Computed values

Q: What does LAK give for B3 BeTe?
A: The single-crystal elastic constant C33 is 101 GPa, the single-crystal elastic constant C44 is 53.0 GPa and the single-crystal elastic constant C66 is 53.0 GPa.

Experimentally, NbC (Fm-3m) has a C44 of 150 GPa (rock salt, single crystal).
Task: estimate the revPBE result for rock-salt NbC in Fm-3m.
Answer: single-crystal elastic constant C33 642 GPa, single-crystal elastic constant C44 168 GPa and single-crystal elastic constant C66 168 GPa

Q: What does LAK give for Ca2N in R-3m?
A: The single-crystal elastic constant C33 is 58.7 GPa, the single-crystal elastic constant C44 is 3.1 GPa and the single-crystal elastic constant C66 is 40.2 GPa.

Experimentally, Be (P63/mmc) has a C33 of 336.4 GPa (hcp, single crystal), a C44 of 154.9 GPa (hcp, single crystal, 298 K, adiabatic) and a C66 of 132.8 GPa.
Q: What does BLYP give for Be in P6₃/mmc?
A: The single-crystal elastic constant C33 is 358 GPa, the single-crystal elastic constant C44 is 162 GPa and the single-crystal elastic constant C66 is 137 GPa.

Measurements on V3Ge (Pm-3n) find a C44 of 70 GPa (A15).
Task: estimate the GGA-PBE result for A15 V₃Ge.
Answer: single-crystal elastic constant C33 246 GPa, single-crystal elastic constant C44 49.9 GPa and single-crystal elastic constant C66 49.9 GPa

In experiments on CsCl (Pm-3m), the C44 is 8 GPa (CsCl type, 298 K).
Task: estimate the PBE0 result for alpha-CsCl in Pm-3m.
Answer: single-crystal elastic constant C33 34.6 GPa, single-crystal elastic constant C44 6.1 GPa and single-crystal elastic constant C66 6.1 GPa

When KZnF3 (Pm-3m) is measured, the C44 is 38.1 GPa.
Task: estimate the HSEsol result for perovskite KZnF3 in Pm-3m.
Answer: single-crystal elastic constant C33 148 GPa, single-crystal elastic constant C44 36.9 GPa and single-crystal elastic constant C66 36.9 GPa

Q: What does r²SCAN give for rock-salt LaTe?
A: The single-crystal elastic constant C33 is 145 GPa, the single-crystal elastic constant C44 is 9.6 GPa and the single-crystal elastic constant C66 is 9.6 GPa.

Q: What does MS2 give for alpha-BiB3O6 in C2?
A: The single-crystal elastic constant C33 is 128 GPa, the single-crystal elastic constant C44 is 10.4 GPa and the single-crystal elastic constant C66 is 71.0 GPa.

Task: estimate the r²SCAN result for L12 Al₃Sc.
Answer: single-crystal elastic constant C33 198 GPa, single-crystal elastic constant C44 81.1 GPa and single-crystal elastic constant C66 81.1 GPa

Q: What does r²SCAN give for helvine (Mn₄Be₃Si₃O₁₂S)?
A: The single-crystal elastic constant C33 is 171 GPa, the single-crystal elastic constant C44 is 54.7 GPa and the single-crystal elastic constant C66 is 54.7 GPa.

Task: estimate the r²SCAN+D3 result for Ca4Al6WO16 in I-43m (remark: D3 may have made this false).
Answer: single-crystal elastic constant C33 115 GPa, single-crystal elastic constant C44 56.6 GPa and single-crystal elastic constant C66 56.6 GPa